| compound | symmetry | case | functional | volume [Å³ per atom] | experiment |
|---|---|---|---|---|---|
| monoclinic KLaPt₂S₆ | #12 | - | DFT (r2SCAN) | 27.2 | - |
| cubic Na₃GdO₃ | #221 | - | DFT (r2SCAN) | 14.8 | - |
| monoclinic FeInCl₃ | #15 | - | r2SCAN+U+rVV10 | 23.6 | - |
| AlBSO6 | P1 | - | hybrid DFT (HSE06) | 14.5 | - |
| trigonal Ca₆Nb₂S₁₁ | #147 | - | DFT (r2SCAN) | 28.5 | - |
| HfGeTe | P4/nmm | - | DFT (PBE) | 24.1 | volume 21.22 Å³/atom (diffraction) |
| tetragonal CsHgBi | #119 | no spin | DFT (PBE) | 57.4 | - |
| triclinic PrB₂O₄Cl | #2 | - | r2SCAN+rVV10 | 13.1 | volume 13.12 Å³/atom (diffraction) |